| Formula | Symmetry | Case | measured | Theory | Remark | Result |
|---|---|---|---|---|---|---|
| PbSiO4 | I-4 | - | - | PBEsol | - | crystallographic density D_x 4.574 g/cm^3; mean nearest-neighbour (NN) spacing 1.710 Å; lattice constant a 5.362 Å; c 7.559 Å; ⟨d⟩ from the Pb site to its 4 NNs 2.061 Å |
| Sr2GaTaO6 | I4/m | - | a = 5.575, c = 7.895 Å (298 K, diffraction) | PBEsol | - | lattice constant a 5.549 Å; c 7.935 Å; crystallographic density D_x 7.093 g/cm^3; mean nearest-neighbour (NN) spacing 2.106 Å; minimum first-shell distance around O 1.979 Å; maximum first-shell O–neighbour separation r_max 1.986 Å |
| Al₃Rh | Pm3̄m | -2% uniaxial strain along [111] | - | revTPSS | - | electronic DOS in a window of about ±0.2 eV centered on the Fermi energy 0.307 states/eV per atom; mean carrier speed at the Fermi energy 6.212 10⁵ m/s; E(ε) − E(0) 3.522 meV/atom; applied uniaxial stress (σ > 0 for tension) -4.163 GPa |
| YRu2P2 | I4/mmm | - | - | PBE | - | c-axis resistivity–mean free path product 11.74 10⁻¹⁶ Ω m² |
| InGaP2 | P3m1 | on the lattice of InGaAs2 | - | PBE | doubtful | bulk modulus K 33 GPa |
| LiSbO2 | R-3m | - | - | LDA | without LO-TO splitting | highest-frequency Γ mode without LO–TO splitting 424 cm-1 |
| CNTiW | P3̄m1 | -0.75% biaxial strain in the (0001) plane | - | SevenNet-l3i5 (machine-learned potential) | - | atomic volume 10.1 Å3/atom |
| Pt2Ge | P63/mmc | at 5 GPa | - | PBE | - | electronic DOS in a window of about ±0.2 eV centered on the Fermi energy 0.638 states/eV per atom |
| BaBiCdF | P4/nmm | +2% uniaxial strain along [001] | - | LDA | - | theoretical min. direct gap 0.151 eV |
| Hf₃N₈Sn₃ | R3̄m | on the lattice of Hf3Ge3N8 | - | PBEsol | - | effective mass of electrons 0.22 m_e |
| Pb3HfNb2O9 | Cmmm | -0.5% biaxial strain in the (001) plane | - | r2SCAN | - | lattice constant a 5.750 Å; b-axis lattice constant 17.20 Å; c 4.092 Å; crystallographic density D_x 9.275 g/cm^3; mean nearest-neighbour (NN) spacing 2.188 Å; minimum first-shell distance around Nb 1.999 Å |
| CoNi2B3 | Amm2 | - | - | PBEsol | - | electronic DOS in a window of about ±0.4 eV centered on the Fermi energy 0.409 states/eV per atom |
| ordered PbSe₀.₂₅S₀.₂₅Te₀.₅ | P4/mmm | - | - | LDA | - | atomic volume 29.5 Å3/atom |
| ordered Al₀.₂₅Ga₀.₇₅P | P4̄3m | - | - | PBE | - | effective mass of electrons 0.19 m_e |
| La3Ge2N3O4 | I-4m2 | - | - | r2SCAN | - | atomic volume 12.7 Å3/atom |
| chalcopyrite magnesium silicon nitride | - | -3.6% biaxial strain in the (001) plane, other dimensions held | - | r2SCAN | - | E(ε) − E(0) 40.45 meV/atom; ⟨σ_∥⟩ (tension positive) -18.09 GPa |
| ordered W₀.₂₅Mo₀.₇₅S₁.₅Se₀.₅ | Pm | +0.5% uniaxial strain along [010] | - | GFN1-xTB (tight binding) | doubtful: it relaxed to a cell whose proportions differ from the given one's by over 8% | atomic volume 18.1 Å3/atom |
| CGe₄Pb₃Sn₂ | R3m | - | - | PET-MAD-S 1.6 (machine-learned potential) | - | formation energy 0.44 eV/atom |
| Al₂Ru | I4/mmm | +1% uniaxial strain along [100] | - | SevenNet-0 (machine-learned potential) | without LO-TO splitting | highest-frequency Γ mode without LO–TO splitting 342 cm-1 |
| Ba₂O₆PbTi | P4/mmm | - | - | RPBE | - | atomic volume 15.3 Å3/atom |
| AlAs₃GaIn | Imm2 | -1.5% biaxial strain in the (100) plane | - | PBE | - | maximum first-shell In–neighbour separation r_max 2.633 Å; out-of-plane strain ε_⊥ for the (100) orientation 0.922 % |
| SrCN2 | R-3m | on the lattice of CaCN2 | - | HSE06@PBE | - | theoretical min. direct gap 5.429 eV |
| GeMg₂O₆Ti | R3 | - | - | LDA | - | atomic volume 9.7 Å3/atom |
| AsAu₆O₈P | P23 | - | - | SevenNet-0 (machine-learned potential) | - | atomic volume 15.2 Å3/atom |